CsCl-type ruthenium monoaluminide by DFT (PBE) => volume 13.5 Å³ per atom [observed: volume = 13.39 Å³/atom (diffraction)]
Hf2PbBaO6 (P4/mmm), -0.8% biaxial strain in the (001) plane by PET-OMAD-S (machine-learned potential) => E(ε) − E(0) 2.170 meV/atom, mean in-plane stress (negative in compression) -3.134 GPa